{"formula": "monoclinic sodium nickel dioxide", "case": "+1.5% (001) biaxial strain", "xc": "DFT-r2SCAN", "maximum site-projected spin moment [μ_B]": 0.860, "strain energy [meV atom⁻¹]": 3.928, "mean in-plane stress σ∥ (positive = tensile) [GPa]": 4.381, "observed": "unstrained NaNiO2 (monoclinic Jahn-Teller distorted layered structure, C2/m): ordered moment 1 μB (powder, for Ni, neutron diffraction)"}
{"formula": "Y3PSb2", "sg": "P-3m1", "case": "+1.5% biaxial strain in the (0001) plane", "xc": "PET-OMAD-S (machine-learned potential)", "strain energy [meV atom⁻¹]": 3.761, "mean in-plane stress σ∥ (positive = tensile) [GPa]": 1.515}